DFT results

compound, space group, system, functional, remark, mean atomic volume [A^3/atom], measured
ordered CdSe0.5Te0.5, No. 115, -, PBE, -, 33, -
hexagonal perovskite rubidium nickel chloride, -, -0.75% isotropic strain within the (0001) plane, r2SCAN, -, 25, unstrained RbNiCl3 (P63/mmc): volume = 24.74 Å³/atom (diffraction)
hexagonal barium iodide, -, -, PBE+D3(BJ), -, 41, BaI2 (Pnma): volume = 42.18 Å³/atom (diffraction)
Re (rhenium), No. 194, -, EAM (force field), -, 15, -
CuMnO3, No. 148, -, PBE+U, -, 10, -
Al3PAs2, No. 119, -, PBE, -, 23, -
TaWRu3Co3, P4mm, -, PET-MAD-S 1.6 (machine-learned potential), -, 13, -
GaB2N3, No. 44, -0.8% isotropic strain within the (001) plane, PET-OMAD-S (machine-learned potential), -, 7, -
CaC2-type strontium carbide, -, +1.5% uniaxial deformation along [110], PBEsol+D4, -, 18, unstrained SrC2 (I4/mmm): volume = 19.09 Å³/atom (diffraction)
Co3NiGeSi3, R3, -, PBE, -, 11, -
NaCl-type barium sulfide, -, +1.5% isotropic strain within the (001) plane, PBE, -, 34, unstrained BaS (Fm-3m): volume = 32.58 Å³/atom (diffraction)
MnPtTe2, No. 164, -, SevenNet-l3i5 (machine-learned potential), -, 23, -
L10 TiGa, P4/mmm, -, PBEsol, -, 15, -
W2SeO9, No. 123, at 3 GPa, MACE-MPA-0 (machine-learned potential), -, 14, -
YInAs4Al2N8, Cm, -, PET-MAD-S 1.6 (machine-learned potential), -, 14, -
MoWNi, No. 156, -, PBEsol, -, 14, -
SnSi3C2Ge2, No. 156, +2% isotropic strain within the (0001) plane, GFN1-xTB (tight binding), -, 18, -
orthorhombic lanthanum dititanate, No. 36, -0.5% isotropic strain within the (010) plane, SevenNet-l3i5+D3(BJ) (machine-learned potential), -, 13, unstrained La2Ti2O7 (P21): volume = 12.65 Å³/atom (diffraction)
La2ScInO6, No. 14, -, PBE, -, 14, -
Zn2Cd4SeTe5, Pmm2, +0.8% biaxial strain in the (010) plane, PBEsol, -, 31, -
ordered Zn3P0.5As1.5, No. 166, -, LDA, -, 19, -
LuCuNI, P3m1, -, PET-OMat-S (machine-learned potential), -, 20, -
In2GaAlSb4, No. 8, +1.5% isotropic strain within the (001) plane, PBE, -, 34, -
ordered Cd0.75Zn0.25Se, No. 4, +0.5% uniaxial deformation along [001], r2SCAN, -, 27, -
KAlO2, Fd-3m, -, PET-MAD-S 1.6 (machine-learned potential), -, 16, KAlO2 (Pbca): volume = 14.35 Å³/atom (diffraction)
TiWCN, No. 160, -, SevenNet-l3i5 (machine-learned potential), -, 10, -
ordered Hf0.5Ti0.5Si2, No. 38, -3.6% isotropic strain within the (010) plane, MACE-MPA-0 (machine-learned potential), -, 15, -
ZrHfCN, No. 123, -, PBEsol, -, 12, -
ZnSiO3 (zinc metasilicate), No. 72, -, SevenNet-0 (machine-learned potential), doubtful, 14, ZnSiO3 (C2/c): volume = 11.05 Å³/atom (diffraction)
ordered Ga0.8Al0.2P, No. 160, -, PBE, -, 21, -
chalcopyrite MgSiAs2, I-42d, -, MS2, -, 23, -
Cr2Cl5, C2/c, -, PBE, -, 23, -